Simulation summary

Experiment gives BaSi2O5 (Pnma) a formation enthalpy of -2553 kJ/mol (298 K, calorimetry). At the r2SCAN+rVV10 level, BaSi2O5 (space group P-3) shows a formation energy per atom of -3.05 eV per atom.
At the PBE level, perovskite barium hafnium sulfide shows a volume of 24.9 Å3/atom.
At the r2SCAN level, Ba$_3$Sr$_2$As$_4$ (space group Cmc2$_1$, orthorhombic) shows a volume of 33.2 Å3/atom.
At the r2SCAN level, Na$_2$RuVO$_6$ (space group Fm$\bar{3}$m, cubic) shows a largest atomic magnetic moment of 1.04 μ_B, a saturation magnetic polarisation J$_s$ of 0.00 T, an absolute spin polarisation at the Fermi level of 0.0 % and an E(lowest non-FM order) − E(FM) of -144.6 meV per magnetic atom.
At the r2SCAN+rVV10 level, NaGdTe$_2$ (space group R$\bar{3}$m, rhombohedral) shows a net magnetization of 0.00 μB per atom.
At the r2SCAN level, Ni$_4$GeSi (space group P2$_1$/m, monoclinic) (without spin polarization) shows a mass per unit volume of 8.35 g/cm3, a cohesive energy (E$_{coh}$) of 4.92 eV per atom and an electronic density of states at the Fermi level N(E$_F$) of 0.478 per eV per atom.
According to r2SCAN, Au$_5$In (space group R32, rhombohedral) has a formation energy per atom of -0.10 eV per atom.
At the r2SCAN+rVV10 level, RuTcI$_4$Cl$_2$ (space group C2/m, monoclinic) shows a mass per unit volume of 5.18 g/cm3, an energy above the convex hull of competing phases of 17 meV per atom and a cohesive energy (E$_{coh}$) of 3.14 eV per atom.
When LiPF6 (R-3) is measured, the density is 2.84 g/cm³. According to r2SCAN, lithium hexafluorophosphate (space group R$\bar{3}$, rhombohedral) has a mass per unit volume of 2.96 g/cm3, an energy above the convex hull of competing phases of -73 meV per atom and a cohesive energy (E$_{coh}$) of 4.24 eV per atom.
Measurements on FeVO4 (P-1) find an ordered moment of 4.51 μB (for Fe, the largest of three sites, along the ellipse's major axis, at 2 K, by neutron diffraction). At the r2SCAN+rVV10 level, iron orthovanadate (space group I4$_1$md, tetragonal) shows a largest atomic magnetic moment of 3.73 μ_B, a saturation magnetic polarisation J$_s$ of 0.00 T and an E(lowest non-FM order) − E(FM) of -118 meV per magnetic atom.
At the r2SCAN level, Lu$_2$IrO$_6$ (space group P312, trigonal) shows a mass per unit volume of 9.19 g/cm3 and a cohesive energy (E$_{coh}$) of 6.06 eV per atom.
At the vdW-DF3-opt2 level, LiDyS$_2$ (space group P$\bar{3}$m1, trigonal) shows a mass per unit volume of 4.80 g/cm3 and an energy above the convex hull of competing phases of 56 meV per atom.
At the r2SCAN level, LiLuSe$_2$ (space group R$\bar{3}$m, rhombohedral) shows a volume of 22.3 Å3/atom.
In the lab, Nb5N6 (P63/mcm) shows a volume of 11.02 Å³/atom (diffraction). According to r2SCAN, Nb$_5$N$_6$ (space group P6$_3$/mcm, hexagonal) has a volume of 11.1 Å3/atom.
According to HSE06, rubidium hexachloroplumbate(IV) (space group Fm$\bar{3}$m, cubic) has a theoretical VBM–CBM gap of 2.29 eV.
At the r2SCAN level, Cu$_4$In (space group I4/m, tetragonal) shows a mass per unit volume of 9.18 g/cm3, an energy above the convex hull of competing phases of 38 meV per atom, a cohesive energy (E$_{coh}$) of 3.58 eV per atom and an electronic density of states at the Fermi level N(E$_F$) of 0.29 per eV per atom.
According to PBE, ScPtSn (space group P$\bar{6}$2m, hexagonal) has a mass per unit volume of 9.99 g/cm3, an energy above the convex hull of competing phases of 8 meV per atom, a cohesive energy (E$_{coh}$) of 5.26 eV per atom and an electronic density of states at the Fermi level N(E$_F$) of 0.32 per eV per atom.
At the r2SCAN level, TlSrO$_2$Cl (space group C2/m, monoclinic) shows a volume of 20.9 Å3/atom.
At the r2SCAN level, Ti$_2$InN MAX phase shows a shear modulus μ of 94.8 GPa and a Young modulus of 235 GPa.
Experimentally, CrReO4 (C2/m) has an ordered moment of 1.91 μB (for Cr, 2 K, neutron powder diffraction). At the r2SCAN+U level, CrReO$_4$ (space group C2/m, monoclinic) shows a largest atomic magnetic moment of 2.34 μ_B, a saturation magnetic polarisation J$_s$ of 0.00 T, an absolute spin polarisation at the Fermi level of 0.0 % and an E(lowest non-FM order) − E(FM) of -31 meV per magnetic atom.
According to r2SCAN, BaSrPdH$_6$ (space group Aea2, orthorhombic) has a mass per unit volume of 4.75 g/cm3 and a cohesive energy (E$_{coh}$) of 3.01 eV per atom.
At the r2SCAN+U level, RuCrMg₂O₆ (space group R3) shows a largest atomic magnetic moment of 2.28 μ_B, a saturation magnetic polarisation J$_s$ of 0.00 T and an E(lowest non-FM order) − E(FM) of -88 meV per magnetic atom.
At the PBE level, Ho$_3$Cu$_3$Bi$_4$ (space group I$\bar{4}$3d, cubic) shows a mass per unit volume of 10.71 g/cm3 and an energy above the convex hull of competing phases of 12 meV per atom.
At the r2SCAN+rVV10 level, CsInBiSb (space group C2/m, monoclinic) shows a volume of 39.2 Å3/atom.